SCAN run on rhodium silver germanide Rh2AgGe (Pm-3m) (remark: doubtful: it includes the strain energy of another functional's geometry) finished: energy difference ΔE with respect to the Fm-3m ordered configuration = -48.44 meV atom⁻¹
DFT (r2SCAN) run on Cs2LiCrH6 (P-3m1), spins ferromagnetic finished: magnetic moment = 0.3 μ_B/atom
hybrid DFT (HSE06) run on ZnPb3S3Se (R3m) finished: theoretical smallest valence-to-conduction band gap at the same k-point = 0.910 eV
hybrid DFT (HSE06) run on beryllium cadmium tin oxide BeCdSnO4 (I-4) finished: C33 = 95.76 GPa, C44 = 42.76 GPa, Voigt-Reuss-Hill Poisson ratio ν_VRH = 0.316, isotropic aggregate V_P = 5.275 km s⁻¹, speed of sound (shear waves, polycrystal) = 2.739 km s⁻¹, Debye temperature from elastic constants = 383.2 K
mBEEF run on MnFe3Pd3Ni (Pmm2) (remark: doubtful: the average over energy may be far from the value at the Fermi level itself, and can even change the other way) finished: density of states N(E) averaged over approximately E_F ± 0.2 eV = 0.633 states/eV per atom
hybrid DFT (HSE06) run on CuGe2SSe2 (P3m1) finished: density of states N(E) averaged over approximately E_F ± 0.4 eV = 0.290 states/eV per atom
hybrid DFT (HSE06) run on Zr4ZnC2Bi (P-6m2) finished: theoretical bandgap energy = 0.0 eV
DFT (r2SCAN) run on intermetallic V2Al (I4/mmm) finished: enthalpy of formation = -0.2 eV per atom
DFT-PBEsol run on O4SiSn (P312), P312 ordering, 12% unlike pairs finished: theoretical bandgap energy = 1.9 eV
r²SCAN+rVV10 run on intermetallic Co3Pt (P-6m2) finished: density of states N(E) averaged over approximately E_F ± 0.2 eV = 0.750 states/eV per atom, Fermi-surface average of v_F = 3.768 10⁵ m/s, electron spin polarization in an energy window around E_F = -60.83 %, highest spin moment of any atom = 1.949 μB
TM run on D022 Pt3V, AFM, alternating (001) planes (remark: doubtful: it includes the strain energy of another functional's geometry) finished: total energy referenced to the ferromagnetically initialised calculation = 2.26 meV per V atom
AM05 run on NiAl2S4 (C2/m) finished: highest spin moment of any atom = 0.946 μB
DFT (r2SCAN) run on barium yttrium gold oxide Ba2YAuO6 (P4/mmm), P4/mmm ordering, 33% unlike pairs finished: density of states N(E) averaged over approximately E_F ± 0.4 eV = 0.726 states/eV per atom, energy difference ΔE with respect to the Fm-3m ordered configuration = 180.8 meV atom⁻¹
optB88-vdW run on V2Pd3Au3 (Fmmm) finished: density of states N(E) averaged over approximately E_F ± 0.2 eV = 1.207 states/eV per atom, electron spin polarization in an energy window around E_F = 94.00 %, highest spin moment of any atom = 2.208 μB
CHGNet 0.3.0 (machine-learned potential) run on intermetallic CoV (Pm-3m), uniaxially strained by -1% along [110] finished: elastic strain energy = -0.446 meV atom⁻¹, axial stress under uniaxial loading (tensile positive) = 1.425 GPa
DFT (r2SCAN) run on intermetallic TaNb3Pt8 (Immm) finished: enthalpy of formation = -0.8 eV per atom
MACE-MPA-0 (machine-learned potential) run on intermetallic LiYbGa (P-6m2) finished: C44 = 14.43 GPa, Voigt-Reuss-Hill Poisson ratio ν_VRH = 0.277, isotropic aggregate V_P = 2.945 km s⁻¹, speed of sound (shear waves, polycrystal) = 1.636 km s⁻¹, Debye temperature from elastic constants = 191.9 K
LAK run on Ruddlesden-Popper Ba2O4Zr (I4/mmm) finished: average volume per atom = 17 Å³ per atom [expt.: volume 17.16 Å³/atom (diffraction)]
HISS run on calcium ruthenium lead oxide CaRuPb2O6 (R-3), R-3 ordering, 57% unlike pairs (remark: doubtful: the run may have ended in a false, metastable or unconverged electronic or spin state) finished: density of states N(E) averaged over approximately E_F ± 0.4 eV = 0.177 states/eV per atom, electron spin polarization in an energy window around E_F = 95.40 %
rev-vdW-DF2 run on SSe3TaV (P3m1) finished: density of states N(E) averaged over approximately E_F ± 0.2 eV = 0.568 states/eV per atom, electron spin polarization in an energy window around E_F = -4.71 %, highest spin moment of any atom = 0.588 μB
r²SCAN+D4 run on NiAs-type BaO, under biaxial strain of -3% in the (10-10) plane, other dimensions fixed finished: elastic strain energy = 23.46 meV atom⁻¹, mean in-plane stress (negative in compression) = -6.221 GPa
MACE-MPA-0 (machine-learned potential) run on InSbSe2 (P4/mmm) (remark: without LO-TO splitting) finished: top zone-centre optical mode = 115 cm⁻¹
revTPSS run on BHf4N4Sn (I4/m) finished: density of states N(E) averaged over approximately E_F ± 0.2 eV = 0.275 states/eV per atom
HSE12 run on MgMnCoPt (P-43m) (remark: doubtful: it includes the strain energy of another functional's geometry) finished: energy difference ΔE with respect to the F-43m ordered configuration = 81.09 meV atom⁻¹